DFT results

Task: estimate the PET-OMat-S (machine-learned potential) result for Mn6Ga5Al (space group No. 65).
Answer: volume 13.4 Å³/atom

Q: What does SG4 give for CaMgS2 (space group No. 63)?
A: The volume is 21.7 Å³/atom.

Q: What does r²SCAN give for PbHgSn2Se4 (space group No. 66)?
A: The volume is 26.9 Å³/atom.

Q: What does GGA-PBEsol give for CoIr5Cu2Al6 (space group No. 6)?
A: The volume is 13.7 Å³/atom.

Q: What does GGA-PBEsol give for Ag2GaBS4 (space group C2) (remark: doubtful: it relaxed to a cell whose proportions differ from the given one's by over 8%)?
A: The volume is 18.2 Å³/atom.

Task: estimate the r2SCAN+D3(BJ)-ATM result for K2NiF4-type Ba2ZrO4.
Answer: volume 16.8 Å³/atom
In experiments on Ba2ZrO4 (I4/mmm), the volume is 17.16 Å³/atom (diffraction).

Task: estimate the rev-vdW-DF2 result for MoVS4 (space group No. 12).
Answer: volume 17.3 Å³/atom

Q: What does GGA-PBEsol give for Fe5Rh3 (space group No. 229)?
A: The volume is 12.7 Å³/atom.

Task: estimate the rMS-RPBEl result for Ba3Hf2MnO9 (space group No. 164).
Answer: volume 13.7 Å³/atom

Q: What does r²SCAN give for FeCo3Pd2 (space group No. 156)?
A: The volume is 12.6 Å³/atom.

Task: estimate the GGA-PBEsol result for Ir4Al2InSn3 (space group No. 6).
Answer: volume 18.0 Å³/atom

Task: estimate the r²SCAN result for RuAgO4 (space group I41/a).
Answer: volume 12.8 Å³/atom

Q: What does optPBE-vdW give for BaSrAg8Zn2 (space group P-6m2)?
A: The volume is 22.5 Å³/atom.

Task: estimate the r2SCAN+SOC result for RuPt5 (space group No. 123).
Answer: volume 15.0 Å³/atom

Task: estimate the GGA-PBEsol result for FeCoPt (space group No. 187).
Answer: volume 12.5 Å³/atom

Task: estimate the HSEsol result for Ir4Ni5 (space group No. 139).
Answer: volume 11.8 Å³/atom

Task: estimate the r²SCAN result for Ti4Ir4SiGe3 (space group Pm).
Answer: volume 15.0 Å³/atom

Task: estimate the SevenNet-l3i5 (machine-learned potential) result for Sc4RuPd2Zn (space group No. 12).
Answer: volume 17.9 Å³/atom

Q: What does r²SCAN give for TiTaNb3 (space group No. 12)?
A: The volume is 17.8 Å³/atom.

Task: estimate the GGA-PBEsol result for L12 Fe3Ni.
Answer: volume 10.7 Å³/atom

Q: What does HSE give for rock salt strontium monosulfide?
A: The volume is 27.5 Å³/atom.
In the lab, it shows a volume of 27.27 Å³/atom (diffraction).

Task: estimate the PET-OMat-S (machine-learned potential) result for SnS2 (stannic sulfide) (space group No. 122).
Answer: volume 30.9 Å³/atom

Q: What does r²SCAN give for Ge5Si3C2 (space group No. 44)?
A: The volume is 17.0 Å³/atom.

Q: What does GGA-PBEsol give for Hf8Ti4Os3Ru (space group No. 139)?
A: The volume is 17.9 Å³/atom.

Q: What does SCAN+rVV10 give for MgZn2HgTe4 (space group I-4)?
A: The volume is 30.6 Å³/atom.

Task: estimate the MACE-MPA-0 (machine-learned potential) result for Co5Ga4Al (space group No. 123).
Answer: volume 11.9 Å³/atom

Task: estimate the PBEsol+D3 result for CdZn2SeTe2 (space group No. 119).
Answer: volume 27.9 Å³/atom

Task: estimate the MEAM (force field) result for TiPt7 (space group I4/mmm).
Answer: volume 15.2 Å³/atom

Task: estimate the r²SCAN result for CrW5Os2S8 (space group P1).
Answer: volume 15.8 Å³/atom

Task: estimate the GGA-PBEsol result for Cs2ZnCl5 (space group No. 123).
Answer: volume 30.7 Å³/atom

Q: What does MACE-MPA-0 (machine-learned potential) give for BeMg2ZnS4 (space group No. 5)?
A: The volume is 19.9 Å³/atom.

Task: estimate the HSE result for Zr5NbB5 (space group No. 12).
Answer: volume 15.2 Å³/atom